First-principles data

PBEsol predicts that A15 PbNb₃ has a net magnetization of 0.00 μ_B/atom.
When SnZnP2 (I-42d) is measured, the bulk modulus is 69.4 GPa (chalcopyrite, 298 K). LAK gives ordered chalcopyrite SnZnP₂ a bulk elastic modulus of 70 GPa.
BLYP gives perovskite NiKF₃ a formation energy of -2.33 eV atom⁻¹.
MS2 gives PbHfO3 (Pbam) a polycrystalline shear modulus G of 77.5 GPa, a Young's modulus of a randomly oriented polycrystal of 196 GPa, an isotropic Poisson ratio ν of 0.265, a single-crystal elastic constant C11 of 205 GPa, a single-crystal elastic constant C12 of 100 GPa and a single-crystal elastic constant C13 of 62.8 GPa.
Experiment gives BiB3O6 (C2) a refractive index of 1.919 (single crystal, greatest principal value). r2SCANh predicts that α-BiB₃O₆ (remark: of the electrons alone, at long wavelengths) has a refractive index of 1.79 and a linear birefringence of 0.156.
In experiments on ZnTa2O6 (Pbcn), the volume is 11.32 Å³/atom (diffraction). B3LYP predicts that ZnTa2O6 (P42/mnm) has an average volume per atom of 11.8 A^3/atom.
In the lab, Cd12Ge17B8O58 (P-4) shows a = 14.928, c = 4.697 Å (293 K, diffraction). rVV10 predicts that Cd₁₂Ge₁₇B₈O₅₈ (P4̄) has an a-axis lattice constant of 15.182 Å and a length of lattice vector c of 4.776 Å.
In the lab, ScFe2 (P63/mmc) shows a net moment of 0.967 μB/atom (at 4.2 K, by magnetometry). vdW-DF3-opt2 predicts that C14 ScFe2 (P63/mmc) has a net magnetization of 0.82 μ_B/atom.